Computed values

copper niobium sulfide Cu3NbS4 (Fmm2) by the RPA on the volume (on PBEsol's orbitals) => V0 (RPA) 19.80 Å3/atom; vs observed: Cu3NbS4 (P-43m): volume 20.80 Å³/atom (294 K, diffraction)
Rb4I3Br (Cmmm) by the RPA on the volume (on PBEsol's orbitals) => V0 (RPA) 46.52 Å3/atom
RbLi3TiO4 (P-1) by the RPA on the volume (on PBEsol's orbitals) => V0 (RPA) 11.37 Å3/atom
barium titanium tin oxide Ba4TiSnO8 (Cmmm) by the RPA on the volume (on PBEsol's orbitals) => V0 (RPA) 15.80 Å3/atom
Na2Ag3SbO8 (R-3) by the RPA on the volume (on PBEsol's orbitals) => V0 (RPA) 14.02 Å3/atom
lithium copper fluoride LiCuF2 (R-3m) by the RPA on the volume (on PBEsol's orbitals) => V0 (RPA) 10.78 Å3/atom
lithium barium selenide Li2BaSe2 (I4/mmm) by the RPA on the volume (on PBEsol's orbitals) => V0 (RPA) 22.68 Å3/atom
francium mercury antimonide Fr4HgSb2 (R-3m) by the RPA on the volume (on PBEsol's orbitals) => V0 (RPA) 54.91 Å3/atom
Fr2ZrCdPo4 (C2) by the RPA on the volume (on PBEsol's orbitals) => V0 (RPA) 45.10 Å3/atom
MgSO4·4H2O (P1) by the RPA on the volume (on PBEsol's orbitals) => V0 (RPA) 8.86 Å3/atom; vs observed: MgH8SO8 (P21/c): volume 8.84 Å³/atom (diffraction)
lithium zinc gallium selenide LiZnGaSe3 (Cm) by the RPA on the volume (on PBEsol's orbitals) => V0 (RPA) 22.80 Å3/atom
Li2MgBr4 (Cmmm) by the RPA on the volume (on PBEsol's orbitals) => V0 (RPA) 22.89 Å3/atom
Cs2MgI2Br2 (I4/mmm) by the RPA on the volume (on PBEsol's orbitals) => V0 (RPA) 39.12 Å3/atom
Fr2Rb2OBr2 (I4/mmm) by the RPA on the volume (on PBEsol's orbitals) => V0 (RPA) 39.07 Å3/atom
Tl4BrCl3 (Pmmm) by the RPA on the volume (on PBEsol's orbitals) => V0 (RPA) 28.57 Å3/atom
FrIBr (I4/mmm) by the RPA on the volume (on PBEsol's orbitals) => V0 (RPA) 50.32 Å3/atom
cubic BaF2 (Fm-3m) by the RPA on the volume (on PBE's orbitals) => V0 (RPA) 19.83 Å3/atom; vs observed: volume 19.86 Å³/atom (diffraction)
natisite-type Li2TiSiO5 by the RPA on the volume (on PBEsol's orbitals) => V0 (RPA) 10.13 Å3/atom
lithium copper indium selenide LiCuIn2Se4 (I-4) by the RPA on the volume (on PBEsol's orbitals) => V0 (RPA) 24.97 Å3/atom
lithium titanium fluoride Li2TiF6 (P-31m) by the RPA on the volume (on PBEsol's orbitals) => V0 (RPA) 10.14 Å3/atom; vs observed: Li2TiF6 (P42/mnm): volume 10.64 Å³/atom (diffraction)
Fr4SnPo2Se (Cm) by the RPA on the volume (on PBEsol's orbitals) => V0 (RPA) 53.37 Å3/atom
Cs2CdSnPo4 (I-42m) by the RPA on the volume (on PBEsol's orbitals) => V0 (RPA) 40.96 Å3/atom
KBe4SbO7 (F-43m) by the RPA on the volume (on PBEsol's orbitals) => V0 (RPA) 8.95 Å3/atom
Ruddlesden–Popper LiLaTiO4 by the RPA on the volume (on PBEsol's orbitals) => V0 (RPA) 12.24 Å3/atom; vs observed: volume 12.28 Å³/atom (diffraction)
Na3LiGe2O6 (P2_1) by the RPA on the volume (on PBEsol's orbitals) => V0 (RPA) 13.13 Å3/atom
cesium strontium bismuth arsenide Cs2Sr2BiAs (P4mm) by the RPA on the volume (on PBEsol's orbitals) => V0 (RPA) 44.66 Å3/atom
lithium zinc oxide Li6ZnO4 (P4_2/nmc) by the RPA on the volume (on PBEsol's orbitals) => V0 (RPA) 8.95 Å3/atom
NaSCN (Pnma) by the RPA on the volume (on PBEsol's orbitals) => V0 (RPA) 18.66 Å3/atom; vs observed: volume 19.36 Å³/atom (diffraction)
zinc vanadium nitride Zn2VN3 (Cmc2_1) by the RPA on the volume (on PBEsol's orbitals) => V0 (RPA) 11.75 Å3/atom
Rb2Li2SiO4 (P-1) by the RPA on the volume (on PBEsol's orbitals) => V0 (RPA) 14.18 Å3/atom
Li8Bi2PdO10 (C2/m) by the RPA on the volume (on PBEsol's orbitals) => V0 (RPA) 10.35 Å3/atom; vs observed: volume 10.37 Å³/atom (diffraction)
Ba2(BO3)Br (P-3m1) by the RPA on the volume (on PBEsol's orbitals) => V0 (RPA) 20.67 Å3/atom